DFT results

| crystal | space group | system | method | remark | result | expt. |
|---|---|---|---|---|---|---|
| Lu$_2$Si$_3$N$_4$O$_3$(100) | P-42$_1$m, No. 113 | film thickness 7.6 Å | PBE | - | nearest-neighbor distance averaged over all atoms 1.731 Å; film thickness (nucleus to nucleus) 6.354 Å; shortest nearest-neighbor distance 1.585 Å | - |
| monoclinic Ga$_2$S$_3$(010) | Cc, No. 9 | film thickness 9.6 Å | PBEsol | - | nearest-neighbor distance averaged over all atoms 2.248 Å; film thickness (nucleus to nucleus) 9.463 Å; shortest nearest-neighbor distance 2.178 Å | - |
| B2 AgF | - | - | PBEsol | - | V/N 12.9 Å³ per atom | AgF (Fm-3m): volume = 14.89 Å³/atom (diffraction) |
| wurtzite AlP(11-20) | - | film thickness 11.7 Å | PBEsol+D3(BJ) | - | valence band maximum below the vacuum level 5.77 eV | - |
| BN | P-6m2 | neutral N vacancy (site 2 of 2), 48-atom cell | SCAN | - | net spin magnetic moment per cell 1 Bohr magnetons; maximum local spin moment 0.099 Bohr magnetons | - |
| HfTiS$_2$Se$_2$ | Pm, No. 6 | free-standing 2D crystal, 1 monolayer | PBE+D3(BJ) | - | nearest-neighbor distance averaged over all atoms 2.499 Å; thickness excluding van der Waals radii 3.060 Å; unit cell dimension a 3.561 Å; lattice constant b 6.161 Å | - |
| alpha-Ti(0001) | - | film thickness 6.9 Å | PBEsol | - | density of states within about 0.2 eV of the Fermi energy 2.068 states/eV per atom | - |
| Zn4SSe2Te | P3m1 | (11-20) surface, 4.0 Å film | PBEsol | - | γ$_{surf}$ 0.27 J/m2 | - |
| Ba$_3$Sn$_2$RuO$_9$ | P-3m1, No. 164 | - | PBEsol | - | ΔE$_{mix}$ vs. Pm-3m BaSnO$_3$ and Pm-3m BaRuO$_3$ 36.57 meV per atom | - |
| Ba$_{10}$InAl$_{10}$Bi | Pmm2, No. 25 | - | PBEsol | - | formation energy -0.38 eV per atom | - |
| GaAl$_5$N$_6$ | P3m1, No. 156 | Se substituting for N (SeN) (site 5 of 6), on 1 of 24 sublattice sites | r2SCAN | doubtful: it includes the strain energy of another functional's geometry | substitutional energy 4.85 eV | - |
| Pb | - | (0001) surface slab, ca. 12 Å thick | PBEsol+SOC | - | density of states within about 0.2 eV of the Fermi energy 0.574 states/eV per atom | - |
| pyrochroite H2MnO2 | P-3m1 | sheet, 3 layers | LDA+U | not the ground state | total magnetic moment per atom 1.00 Bohr magnetons per atom | - |
| RbK2TaO8 | I-4 | - | PBEsol | - | polycrystalline transverse sound velocity 1.892 km s⁻¹; Θ$_D$ (elastic) 252.6 K | - |
| Bi$_2$O$_2$Se(101) | I4/mmm, No. 139 | film thickness 3.7 Å | PBE | - | valence band maximum below the vacuum level 4.96 eV | Bi2O2Se (I4/mmm): ionisation energy = 5.1 eV (n-type, valence band level) |
| Li$_2$MgPb(0001) | P6$_3$/mmc, No. 194 | film thickness 17.3 Å | LDA | doubtful: it includes the strain energy of another functional's geometry | γ$_{surf}$ 0.38 J/m2 | - |
| Cd$_2$SnGeO$_6$ | R3, No. 146 | Bi substituting for Ge (BiGe), on 1 of 4 sublattice sites | MS2 | - | calculated E$_{LUMO}$ − E$_{HOMO}$ 0.000 eV | - |
| HfZrSn$_4$S$_{12}$ | - | free-standing 2D crystal | PBE | - | valence band maximum below the vacuum level 6.66 eV | - |
| CdI2-type MgCl$_2$ | - | - | HSE06@PBE | - | calculated E$_{gap}$ 6.92 eV | MgCl2 (R-3m): band gap = 9.2 eV |
| PdNiSi$_2$(110) | P2$_1$/m, No. 11 | film thickness 8.6 Å | r2SCAN | doubtful: it includes the strain energy of another functional's geometry | γ$_{surf}$ 1.66 J/m2 | - |
| Zr$_2$VW$_3$Si$_3$ | Amm2, No. 38 | - | PBEsol | - | density of states within about 0.4 eV of the Fermi energy 0.678 states/eV per atom; ΔE$_{mix}$ vs. P-62m ZrWSi and P-62m VWSi 31.45 meV per atom | - |
| 2H-LaBr$_2$ | - | free-standing 2D crystal, 1 monolayer | PBE+D3(BJ) | - | nearest-neighbor distance averaged over all atoms 3.040 Å; thickness excluding van der Waals radii 3.852 Å; unit cell dimension a 4.074 Å | - |
| Al4As3Sb | R3m | Te substituting for As (site 2 of 3), 1 in 12 | MACE-MPA-0 (machine-learned potential) | - | substitutional energy 0.37 eV | - |
| HfSSe | P3m1 | sheet, 1 layer | revPBE | doubtful | CBM depth below vacuum 4.96 eV | - |